compound & symmetry & system & functional & remark & result & experimental value \\
\hline
hexagonal BaAgBi & P63/mmc & La dopant on a Ba site, 1/8 substitution & WC & doubtful: it includes the strain energy of another functional's geometry & substitution energy 0.5 eV & - \\
orthorhombic AgMnTiS4 & Imma & - & HSE06 & - & density of states within about 0.4 eV of the Fermi level 0.221 states/eV per atom; largest spin moment on one atom 3.827 μB & - \\
tetragonal In2SiS & P-4m2 & - & HSE06 & - & shear modulus (Hill average) 27.36 GPa; Young's modulus (Hill average) 70.30 GPa; elastic constant C11 102.9 GPa; elastic constant C12 27.50 GPa; elastic constant C13 42.44 GPa; elastic constant C33 65.44 GPa & - \\
(100) tetragonal BaMgZnGa2 surface & I-4m2 & thickness t = 6.8 Å & PBEsol & - & density of states within about 0.2 eV of the Fermi level 0.525 states/eV per atom & - \\
trigonal PtTiNb2S8 & P3m1 & neutral S self-interstitial, 36-atom supercell, referenced to the pure elements & r2SCAN & doubtful: it includes the strain energy of another functional's geometry & formation energy 1.9 eV & - \\
FeCo2NiPd & P-1 & - & EAM (force field) & - & volume 12 Å³/atom & - \\
W3MoS4Te4 & - & Cl dopant on a S site (site 2 of 2) in a sheet, 1/12 substitution & r2SCAN & - & lattice constant a 3.383 Å; lattice constant b 11.70 Å; height between the outermost atoms 3.661 Å; mean distance from the doped site to its 3 nearest neighbours 2.520 Å; change in area per atom 1.081 % & - \\
tetragonal Pd5GaP & P4/mmm & Zn dopant on a Ga site, 1/4 substitution & HSE06 & - & substitution energy 0.5 eV & - \\
orthorhombic Zr3GeN & Cmcm & O dopant on a N site, 1/6 substitution & PBEsol & - & substitution energy -1.5 eV & - \\
tetragonal YCu2BiO2Se2 & P4mm & Zr dopant on an Y site, 1/4 substitution & r2SCAN & - & lattice constant a 3.882 Å; lattice constant c 8.847 Å; mean distance from the doped site to its 4 nearest neighbours 2.133 Å; change in volume per atom -0.804 % & - \\
tetragonal RaFAt & P4/nmm & - & PBEsol & doubtful & hole mass (harmonic mean over directions) 0.624 m_e & - \\
monoclinic MgV2P2O10 & C2/m & Cr dopant on a vanadium site, 1/6 substitution & BEEF-vdW & - & net spin moment of the cell 6.999 μB; largest spin moment on one atom 1.941 μB & - \\
(110) tetragonal Sc3Co2Pd surface & P4/mmm & thickness t = 6.7 Å & HSE06 & - & net magnetic moment 0.2 μB/atom & - \\
Ag2AlBSe4 & I-4 & P substituting for Se, 1 in 16 & r2SCAN & - & lattice constant a 5.835 Å; lattice constant c 10.15 Å; mean distance from the doped site to its nearest neighbour 1.941 Å; change in volume per atom -1.063 % & - \\
monoclinic HfW3Mo4N8 & Pm & C dopant on a N site (site 2 of 8), 1/16 substitution & HSE06 & - & density of states within about 0.4 eV of the Fermi level 0.262 states/eV per atom & - \\
Ba2MgBi2 & Cmc21 & (100) surface, 5.0 Å film & HSE06 & - & calculated band gap 1.4 eV & - \\
tetragonal Ba2MgGa3Al4 & P-4m2 & neutral vacancy on the Ga sublattice (5-fold site), 30-atom supercell, referenced to the pure elements & PBEsol & - & formation energy 1.9 eV & - \\
monoclinic VH4O2I2 & C2/m & - & MS-B86bl & - & largest spin moment on one atom 2.684 μB & - \\
InGa4Sb5 & Imm2 & (100) surface, 4.4 Å film & r2SCAN & - & electron affinity 3.8 eV & - \\
tetragonal FePt3 & P4/mmm & Ni dopant on a Pt site (site 2 of 2), 1/24 substitution & r2SCAN & doubtful & net spin moment of the cell 1.317 μB & - \\
tetragonal Lu4HfN4 & I4/m & - & PET-OMat-S (machine-learned potential) & - & shear modulus (Hill average) 108.1 GPa; Young's modulus (Hill average) 260.0 GPa; elastic constant C11 291.7 GPa; elastic constant C12 61.76 GPa; elastic constant C13 84.34 GPa; elastic constant C33 267.5 GPa & - \\
(100) tetragonal BaGa4 surface & I4/mmm & thickness t = 11.3 Å & HSE06 & doubtful & density of states within about 0.2 eV of the Fermi level 0.411 states/eV per atom & - \\
Rh2Co5Ni & R3m & - & PBEsol & - & lattice constant a 2.547 Å; lattice constant c 48.89 Å; density 10.14 g/cm³; mean distance to the nearest neighbour 2.459 Å; shortest distance between two atoms 2.419 Å & - \\
tetragonal Sr2Ru2O7 & I41/amd & N dopant on an O site (next to 4 Sr), 1/28 substitution & HSE06 & doubtful & net spin moment of the cell 25 μB & - \\
BaZrO3 & I4/mcm & Cr substituting for Zr, 1 in 8 & HSE06 & doubtful & calculated widest gap near the Fermi level 2.456 eV & undoped BaZrO3 (Pm-3m): band gap 4.93 eV (powder, diffuse reflectance) \\
tetragonal MgCd4O5 & I4/m & - & MACE-MPA-0 (machine-learned potential) & - & volume 13 Å³/atom & - \\
hexagonal U2ReAl3 & P63/mmc & - & SevenNet-0 (machine-learned potential) & - & volume 18 Å³/atom & - \\
tetragonal Hf3ZrTi2N6 & P4/mmm & neutral Zr-on-Ti antisite, 48 atoms per supercell & PBEsol & - & density of states within about 0.4 eV of the Fermi level 0.370 states/eV per atom & - \\
monoclinic AgAl & C2/m & neutral vacancy on the Al sublattice (next to 4 Ag and 8 Al), 24 atoms per supercell & HSEsol & - & density of states within about 0.4 eV of the Fermi level 0.259 states/eV per atom & - \\
triclinic La6Sn2Te3S & P-1 & neutral Sn-on-Te antisite (site 1 of 2), 36-atom supercell, referenced to the pure elements & PBEsol & - & formation energy 1.8 eV & - \\
monoclinic Zn6S4SeTe & Cm & neutral Te-on-Zn antisite (site 4 of 6), 36-atom supercell, referenced to the pure elements & WC & doubtful: it includes the strain energy of another functional's geometry & formation energy 3.5 eV & - \\
trigonal Pd2CuAl3 & P-3m1 & - & PET-OMat-S (machine-learned potential) & - & elastic constant C44 32.80 GPa; Poisson's ratio (Hill average) 0.376; longitudinal speed of sound in a polycrystal 5.188 km/s; transverse speed of sound in a polycrystal 2.310 km/s; elastic Debye temperature 320.9 K & - \\